Computed values

LaY2B6 (R-3m), +3% biaxial strain in the (0001) plane / PET-OMat-S (machine-learned potential) / mean atomic volume 13.2 Å^3/atom
rhombohedral AgIn2F7 (silver indium fluoride) (R-3m), ε_[0001] = -2.25%, uniaxial / PET-OMAD-S (machine-learned potential) / mean atomic volume 13.2 Å^3/atom
tetragonal CrSn2O6 (chromium tin oxide) (P42/mnm), ε_[110] = -2.4%, uniaxial / PBEsol / mean atomic volume 11.1 Å^3/atom
orthorhombic Fe-Co-Pt-Ni compound Fe3Co2Pt6Ni (Amm2), under 4.5 GPa pressure / PET-OMat-S (machine-learned potential) / mean atomic volume 12.9 Å^3/atom
orthorhombic Li2InNiF8 (lithium indium nickel fluoride) (Cmmm), under 9 GPa pressure / HSE06 / mean atomic volume 10.1 Å^3/atom
rhombohedral MgPb4S5 (magnesium lead sulfide) (R-3m), ε_[11-20] = -0.5%, uniaxial / PBEsol / mean atomic volume 24.0 Å^3/atom
triclinic C10H7As3 (P-1) / r²SCAN+D3(BJ) / mean atomic volume 13.1 Å^3/atom
cubic CsRbNaYCl6 (F-43m), (001) plane strained biaxially by -1.6% / MACE-MPA-0 (machine-learned potential) / mean atomic volume 31.2 Å^3/atom
tetragonal SrMg4Ge3 (strontium magnesium germanide) (P4/mmm) / revTPSS / mean atomic volume 22.1 Å^3/atom
monoclinic Ba2Sr4N3H3 (C2/m), (010) plane strained biaxially by +1% / PBEsol / mean atomic volume 20.1 Å^3/atom
tetragonal Zr4TiC4 (zirconium titanium carbide) (I4/m) / PET-OMat-S (machine-learned potential) / mean atomic volume 13.9 Å^3/atom
rhombohedral Ta5C3P2 (R-3m), ε_[0001] = -1.5%, uniaxial / PET-OMat-S (machine-learned potential) / mean atomic volume 13.0 Å^3/atom
CuNi3Au3In3 (P3m1) / PBEsol / mean atomic volume 16.5 Å^3/atom
monoclinic Ge6Se5Te (C2/m), under 8 GPa pressure / PET-OMat-S (machine-learned potential) / mean atomic volume 20.9 Å^3/atom
Sn2N2Se (P63/mmc) / SCAN / mean atomic volume 15.8 Å^3/atom
trigonal PbBPO5 (P3121), (10-10) plane strained biaxially by +2.4% / r2SCAN / mean atomic volume 12.3 Å^3/atom; vs measured: unstrained PbBPO5 (P3121): volume = 11.55 Å³/atom (diffraction)
monoclinic K2AgAuO2 (potassium silver gold oxide) (C2/m) / r2SCAN / mean atomic volume 25.9 Å^3/atom
CsOsBr6 (R-3m), at 1 GPa / BLYP / mean atomic volume 37.4 Å^3/atom
hexagonal MnIrP (manganese iridium phosphide) (P-62m) / r2SCAN / mean atomic volume 13.7 Å^3/atom
trigonal Sc-Ag-Ni-Ga compound ScAgNiGa (P-3m1) / PET-OMat-S (machine-learned potential) / mean atomic volume 16.8 Å^3/atom
tetragonal Co-Sn compound CoSn4 (P4/nbm), (001) plane strained biaxially by +0.5% / HSE06 / mean atomic volume 21.9 Å^3/atom
orthorhombic Ba2HgSbBi (Cmc21), (001) plane strained biaxially by -1.5% / SevenNet-l3i5 (machine-learned potential) / mean atomic volume 40.4 Å^3/atom
rhombohedral ZrTiSnS6 (zirconium titanium tin sulfide) (R3), (0001) plane strained biaxially by -1% / rev-vdW-DF2 / mean atomic volume 21.3 Å^3/atom
tetragonal Ta-Rh compound TaRh (P4/mmm) / optB88-vdW / mean atomic volume 16.0 Å^3/atom
Y2FeC (Immm), no spin / r2SCAN / mean atomic volume 20.9 Å^3/atom
SrAg2SnS3Se (P1), +0.75% uniaxial strain along [010] / PET-OMat-S (machine-learned potential) / mean atomic volume 25.7 Å^3/atom
tetragonal NiSiP2 (P-4m2), (001) plane strained biaxially by +0.5% / GAM / mean atomic volume 16.9 Å^3/atom
Ce2S2Te (I4/mmm) / PET-OMat-S (machine-learned potential) / mean atomic volume 28.7 Å^3/atom
tetragonal rutile VO2, ε_[110] = -1.5%, uniaxial / MACE-MPA-0 (machine-learned potential) / mean atomic volume 10.3 Å^3/atom; vs measured: unstrained VO2 (P42/mnm): volume = 9.77 Å³/atom (diffraction)
orthorhombic Ga4Al3Sb4As3 (Imm2) / PBEsol / mean atomic volume 26.2 Å^3/atom
tetragonal Na2La2SbCl5 (I4/mmm), under 1 GPa pressure / PBEsol+D3(BJ) / mean atomic volume 30.2 Å^3/atom
AuGe4 (Ccce) / r2SCAN / mean atomic volume 19.1 Å^3/atom